First-principles data

Within spline MEAM (force field), open-framework Si (Si24) (Cmcm) is found to have a transverse speed of sound in a polycrystal of 4.626 km/s and an elastic Debye temperature of 558.2 K. As measured, Si (cubic, Fd-3m) has a transverse speed of sound of 5.344 km/s (0 K) and a Debye temperature of 645 K (single crystal).
Within DFT-PBEsol, Si4C3Ge (Cm) is found to have a lattice constant a of 10.99 Å, a lattice constant b of 3.170 Å, a lattice constant c of 5.797 Å, a density of 3.684 g/cm³, a mean distance to the nearest neighbour of 1.948 Å and a β of the conventional cell of 99.44 °.
TaSi2 (tantalum disilicide) (I4/mmm) (using the WSi2 cell parameters) was studied in optB88-vdW, where its density of states within about 0.2 eV of the Fermi level equals 0.275 states/eV per atom.
Within DFT-PBE, MoTi2N3 (P-3m1) (remark: without LO-TO splitting) is found to have a highest zone-center phonon of 580 cm⁻¹.
Within MACE-MPA-0 (machine-learned potential), Ge2ScSb3Se8 (C222) is found to have a lowest optical phonon at the zone centre (negative if imaginary) of -101.5 cm⁻¹.
LaErPAs (R3m) (+1% uniaxial strain along [0001]) was studied in SevenNet-0 (machine-learned potential), where its volume equals 25.8 Å³ per atom.
thortveitite-type In2Ge2O7 (C2/m) (at 3 GPa) was studied in PET-OMat-S (machine-learned potential), where its volume equals 13.2 Å³ per atom. Experimentally, In2Ge2O7 (C2/m) at ambient pressure has a volume of 12.73 Å³/atom (300 K, diffraction).
GaAl2 (P-3m1) ((0001) in-plane biaxial strain of -2.4%) was studied in DFT-r2SCAN, where its density of states within about 0.2 eV of the Fermi level equals 0.365 states/eV per atom and its energy relative to the unstrained cell equals 13.50 meV/atom.
Co2RuSi (Fm-3m) (using the Co2FeSi cell parameters) was studied in PET-OMat-S (machine-learned potential), where its elastic constant C11 equals 166.3 GPa, its elastic constant C12 equals 347.6 GPa and its elastic constant C44 equals 64.41 GPa.
Within DFT (LDA), wurtzite BP (P63mc) (+0.5% biaxial strain in the (0001) plane) is found to have a hole mass (harmonic mean over directions) of 0.374 m_e, an energy relative to the unstrained cell of 0.845 meV/atom and a mean in-plane stress, positive in tension of 2.377 GPa.
Within DFT-PBEsol, BiAlO3 (P63/mmc) is found to have a volume of 12.8 Å³ per atom.
TaSnSe4 (P-3m1) was studied in r2SCAN+rVV10, where its volume equals 24.3 Å³ per atom.
MgAl2ZrO6 (P4/mmm) was studied in HSE06@PBE, where its calculated smallest direct gap equals 4.705 eV.
Within DFT-r2SCAN, zinc-blende cadmium telluride (uniaxial strain ∥ [111]: +2.4%) is found to have a volume of 35.6 Å³ per atom. Experiment gives unstrained CdTe (F-43m) a volume of 34.01 Å³/atom (diffraction).
ordered Mg0.75Zn0.25S (P4/mmm) (6 GPa) was studied in DFT-PBE (remark: doubtful: it includes the strain energy of another functional's geometry), where its enthalpy relative to the R-3m structure equals -2.14 meV/atom.
Within DFT-PBE, SrPbZr2O6 (P4/mmm) is found to have a formation energy of -2.87 eV per atom.